DFT results

P₃ScSr₃ (R3c, No. 161) by r²SCAN+rVV10 => E_f -1.37 eV atom⁻¹
In₂LaNi₂ (I4/mmm, No. 139) by r2SCAN => net magnetization 0.00 μB per atom
AlH₄Th₂ (I4/mcm, No. 140) by r2SCAN => average binding energy of the H atoms 0.70 eV atom⁻¹, volume expansion on H insertion, relative to the empty host 12.2 %, decomposition energy after full hydrogen extraction (negative if stable) -6 meV atom⁻¹, hull distance of the fully H-depleted structure -6 meV atom⁻¹, avg. E_bind(H) 0.70 eV
F₃Ni (C2/c, No. 15) by r²SCAN+U => E_f -1.83 eV atom⁻¹
CsNiO₂ (P1̄, No. 2) by r²SCAN+U => largest atomic magnetic moment 1.79 Bohr magnetons, net magnetization 0.00 T, ferromagnetic stabilization energy relative to the lowest competing magnetic order -17.4 meV per magnetic atom
CoH₂Ni₂ (P3̄m1, No. 164) by r2SCAN => theoretical density 8.31 g/cc, energy relative to competing phases 90 meV atom⁻¹, cohesive energy 3.67 eV atom⁻¹, DOS at the Fermi level 0.86 per eV per atom
HfSSi (P4/nmm, No. 129) by PBE => calculated band-gap energy 0.00 eV [expt.: band gap = 0 eV (PbFCl-type tetragonal, metallic, no gap)]
CuNa₆O₆Pt₂ (Immm, No. 71) by r2SCAN => theoretical density 5.69 g/cc, energy relative to competing phases 20 meV atom⁻¹, cohesive energy 3.81 eV atom⁻¹